Ti4AuN3 (P63/mmc); PET-OMat-S (machine-learned potential); shear modulus (Hill average): 103.1 GPa; Young's modulus (Hill average): 264.9 GPa; elastic constant C11: 354.2 GPa; elastic constant C12: 123.6 GPa; elastic constant C13: 133.4 GPa; elastic constant C33: 356.6 GPa
Yb2NbAsO8 (I-4m2); hybrid DFT (HSE06); shear modulus (Hill average): 56.61 GPa; Young's modulus (Hill average): 150.7 GPa; energy of mixing from YbNbO4 and YbAsO4 in the I41/amd structure: 2.713 meV/atom; Poisson's ratio (Hill average): 0.331; longitudinal speed of sound in a polycrystal: 5.773 km/s; transverse speed of sound in a polycrystal: 2.901 km/s
tetragonal HfZr4C5 (I4/mmm); PET-OMat-S (machine-learned potential); shear modulus (Hill average): 158.2 GPa; Young's modulus (Hill average): 383.5 GPa; elastic constant C11: 427.9 GPa; elastic constant C12: 133.0 GPa; elastic constant C13: 104.7 GPa; elastic constant C33: 457.6 GPa
tetragonal BaMg2AgZn (I4mm); PET-MAD-S 1.6 (machine-learned potential); shear modulus (Hill average): 13.68 GPa; Young's modulus (Hill average): 36.50 GPa; elastic constant C11: 45.34 GPa; elastic constant C12: 32.02 GPa; elastic constant C13: 31.46 GPa; elastic constant C33: 49.19 GPa
monoclinic Bi4Sb2SeTe8 (Cm); SevenNet-0+D3(BJ) (machine-learned potential); shear modulus (Hill average): 12.03 GPa; Young's modulus (Hill average): 32.84 GPa; Poisson's ratio (Hill average): 0.365
HfZr2Tl6Ga3 (Fmmm); PET-MAD-S 1.6 (machine-learned potential); shear modulus (Hill average): 35.41 GPa; Young's modulus (Hill average): 91.61 GPa; highest zone-centre vibration of the computed cell: 179.8 cm⁻¹; energy of mixing from ZrTl2Ga and HfTl2Ga in the I4/mmm structure: 0.383 meV/atom; Poisson's ratio (Hill average): 0.294; longitudinal speed of sound in a polycrystal: 3.251 km/s
CsCd2BO3Cl2 (R32); SevenNet-l3i5 (machine-learned potential); shear modulus (Hill average): 8.32 GPa; Young's modulus (Hill average): 22.01 GPa; elastic constant C11: 50.42 GPa; elastic constant C12: 20.76 GPa; elastic constant C13: 12.79 GPa; elastic constant C33: 19.14 GPa
tetragonal TaNbSn (I4mm); PET-MAD-S 1.6 (machine-learned potential); shear modulus (Hill average): 72.96 GPa; Young's modulus (Hill average): 189.9 GPa; elastic constant C11: 225.3 GPa; elastic constant C12: 131.5 GPa; elastic constant C13: 113.9 GPa; elastic constant C33: 267.2 GPa
hexagonal TaZn3 (P63/mmc); PET-MAD-S 1.6 (machine-learned potential); shear modulus (Hill average): 49.18 GPa; Young's modulus (Hill average): 131.4 GPa; elastic constant C11: 208.6 GPa; elastic constant C12: 109.6 GPa; elastic constant C13: 88.26 GPa; elastic constant C33: 212.4 GPa
rock-salt PbTe; DFT (LDA); shear modulus (Hill average): 29.48 GPa; Young's modulus (Hill average): 73.93 GPa; elastic constant C11: 140.9 GPa; elastic constant C12: 4.67 GPa; elastic constant C44: 15.49 GPa; Poisson's ratio (Hill average): 0.254; vs observed: shear modulus = 23.1 GPa, Young's modulus = 56 GPa (cubic, polycrystal, 293 K), C11 = 104 GPa (rock salt, 300 K), C12 = 7.7 GPa (single crystal, 298 K, adiabatic), C44 = 13 GPa (altaite, 298 K), Poisson's ratio = 0.28 (rock salt, ultrasonic sound velocity)
tetragonal V2IrCo2 (P4/mbm); PET-OMat-S (machine-learned potential); shear modulus (Hill average): 88.88 GPa; Young's modulus (Hill average): 236.7 GPa; elastic constant C11: 349.6 GPa; elastic constant C12: 207.8 GPa; elastic constant C13: 165.3 GPa; elastic constant C33: 336.2 GPa
hexagonal Ba3Ca3As2P4 (P-62m); DFT-PBEsol; shear modulus (Hill average): 24.59 GPa; Young's modulus (Hill average): 62.69 GPa; elastic constant C11: 72.52 GPa; elastic constant C12: 30.67 GPa; elastic constant C13: 32.09 GPa
Sc6Se2S3 (C2/m); PET-MAD-S 1.6 (machine-learned potential); shear modulus (Hill average): 57.22 GPa; Young's modulus (Hill average): 140.3 GPa; Poisson's ratio (Hill average): 0.226; longitudinal speed of sound in a polycrystal: 6.329 km/s; transverse speed of sound in a polycrystal: 3.767 km/s; elastic Debye temperature: 460.4 K
rhombohedral Co4Pt2Cu (R-3m); PET-OMat-S (machine-learned potential); shear modulus (Hill average): 93.06 GPa; Young's modulus (Hill average): 240.8 GPa; elastic constant C11: 361.1 GPa; elastic constant C12: 140.8 GPa; elastic constant C13: 105.8 GPa; elastic constant C33: 330.4 GPa
cubic SrRuO3 (Pm-3m); PET-OMat-S (machine-learned potential); shear modulus (Hill average): 60.66 GPa; Young's modulus (Hill average): 160.4 GPa; elastic constant C11: 237.9 GPa; elastic constant C12: 106.2 GPa; elastic constant C44: 57.43 GPa; Poisson's ratio (Hill average): 0.322; vs observed: SrRuO3 (Pnma): shear modulus = 60.1 GPa (sound velocities), Young's modulus = 161 GPa (sound velocities), Poisson's ratio = 0.343 (polycrystal, 97% dense, ultrasonic pulse-echo)
tetragonal AuAsO4 (I-4); DFT-PBEsol; shear modulus (Hill average): 32.04 GPa; Young's modulus (Hill average): 79.58 GPa; elastic constant C11: 173.0 GPa; elastic constant C12: -32.64 GPa; elastic constant C13: 37.75 GPa; elastic constant C33: 54.44 GPa